| formula | space group | functional | theoretical band-gap energy [eV] | experimental value |
|---|---|---|---|---|
| monoclinic NbBiCa4S8 | C2/m | HSE06 hybrid DFT | 0.32 | - |
| AgAlTe2 | I-42d | revPBE+D3(BJ) | 1.11 | band gap = 2.3 eV |